Ru6CoAg (P4/mmm), Au substituting for Ag, 1 in 4 / optB86b-vdW / density of states within about 0.4 eV of the Fermi level: 1.312 states/eV per atom
(010) monoclinic Sc5ZrP6 surface (No. 12), 5.6 Å thick layer / r²SCAN / surface energy: 1.7 J/m²
trigonal Zn2SeTe (No. 156), S_{Te} (site 3 of 4), site fraction 1/12 / r²SCAN / lattice constant a: 4.140 Å / lattice constant c: 27.18 Å / mean distance from the doped site to its 4 nearest neighbours: 2.359 Å / change in volume per atom: -1.601 %
monoclinic Cd4ZnHgS3Te3 (No. 8) / PET-OMAD-S (machine-learned potential) / volume: 28 Å³ per atom
δ-YH2 (No. 225) / r²SCAN / bulk modulus: 85 GPa [experimental value: bulk modulus = 85.34 GPa (polycrystal, resonant ultrasound spectroscopy)]
Mn5Fe7Co2Ge2 (Pm) / r²SCAN / formation energy: -0.1 eV per atom
(110) tetragonal Ti4Co5Ag surface (No. 123), 4.2 Å thick layer / HSE (remark: doubtful: it includes the strain energy of another functional's geometry) / surface energy: 1.9 J/m²
cubic CuBC4N4 (No. 215), Zn_{N}, site fraction 1/16 / DD-RSH-CAM / computed widest gap near the Fermi level: 3.403 eV / computed gap between filled and empty levels: 3.403 eV / net spin moment of the cell: 3 μB / largest spin moment on one atom: 0.909 μB
(010) monoclinic AuAgBiSe3 surface (No. 11), 8.2 Å thick layer / r²SCAN / computed band gap: 0.9 eV
hexagonal Au2Ga2Sb (No. 194), V_{Sb}^0, supercell size: 30 atoms / r²SCAN / density of states within about 0.4 eV of the Fermi level: 0.338 states/eV per atom
Sc3ZnN (Cmcm) / GGA-PBEsol (remark: without LO-TO splitting) / highest zone-center phonon frequency: 450 cm⁻¹
(010) monoclinic AgMnO4 surface (No. 14), 8.3 Å thick layer / r²SCAN / electron affinity: 5.7 eV
orthorhombic Sc5AsSe4 (No. 71), V_{Se}^0 (site 1 of 2), 30-site supercell, all Δμ = 0 relative to the elemental phases / r²SCAN+D3(BJ)-ATM+SOC (remark: doubtful: it includes the strain energy of another functional's geometry) / formation energy: 4.3 eV
hexagonal BaPtCu (No. 187), Ga_{Pt}, site fraction 1/8 / GGA-PBEsol (remark: doubtful) / substitution energy: 0.5 eV
rhombohedral Sc2AuAl3 (No. 166), In_{Au}, site fraction 1/8 / r²SCAN+SOC / density of states within about 0.4 eV of the Fermi level: 0.640 states/eV per atom
orthorhombic LaAt3 (No. 63) / GAM (remark: doubtful: it includes the strain energy of another functional's geometry) / formation energy: -1.4 eV per atom
K2PbZrTe4 (P2/m), Lu substituting for Zr, 1 in 4 / r²SCAN / lattice constant a: 7.919 Å / lattice constant b: 4.423 Å / lattice constant c: 8.502 Å / mean distance from the doped site to its 6 nearest neighbours: 3.071 Å / change in volume per atom: 0.343 %
(10-10) trigonal PdNiIn3 surface (No. 164), 11.5 Å thick layer / HSE / work function: 4.4 eV
(0001) hexagonal RhAl3 surface (No. 194), 15.5 Å thick layer / r²SCAN+rVV10 / work function: 4.1 eV
trigonal TaPtSSe3 (No. 156), As_{Se} (site 3 of 3), site fraction 1/12 / rev-vdW-DF2 (remark: doubtful: it includes the strain energy of another functional's geometry) / substitution energy: 0.7 eV
BaMnWO6 (P312), neutral Ba interstitial, 27-atom cell / GGA-PBEsol / computed gap between filled and empty levels: 0.307 eV
orthorhombic CdGePAs (No. 24) / GGA-PBEsol / shear modulus (Hill average): 32.90 GPa / Young's modulus (Hill average): 84.98 GPa / Poisson's ratio (Hill average): 0.291 / longitudinal speed of sound in a polycrystal: 4.664 km/s / transverse speed of sound in a polycrystal: 2.531 km/s / elastic Debye temperature: 293.5 K
orthorhombic CoNiGe (No. 26) / GGA-PBEsol / density of states within about 0.4 eV of the Fermi level: 0.836 states/eV per atom
rhombohedral InNbO3 (No. 148), two-dimensional crystal, 1-layer slab / HSE / computed band gap: 3.3 eV